First-principles data

Formula	Space group	System	Functional	Remark	Computed Eg^dir [eV]	measured
Ga₂TeSe	P3m1	-	PBE0@PBE	-	1.363	GaTe0.5Se0.5 (alloy, monoclinic, C2/m): band gap 1.8 eV (nanostructure, photoluminescence)
BaAgO₂	-	(001) thin film, film thickness ~9 Å, plane indexed on the ordered lattice, Mg replacing the outermost Ba atoms	PBE+D3(BJ)	-	0.553	-
(001)-oriented calcium dicarbide surface	I4/mmm	film 6.3 angstroms in thickness	HSE06 hybrid DFT	-	3.784	-
Pb2STe	P3m1	-	DFT (PBE)	doubtful: the gap is so narrow that the bands may be crossed or inverted	0.414	-
(001)-oriented AgTaS₃ surface	Pnma	film 12.3 angstroms in thickness	DFT (PBEsol)	-	0.386	-
(010)-oriented In₂ScAlN₄ surface	Cm	film 6.9 angstroms in thickness	HSEsol	-	2.214	-
Bi₃SbTe₆	Pm	2D slab, number of layers: 2	HSE06 hybrid DFT	-	0.826	-
(11-20)-oriented Ga₂Al₃As₅ surface	R3m	film 8.1 angstroms in thickness	LAK	-	1.968	-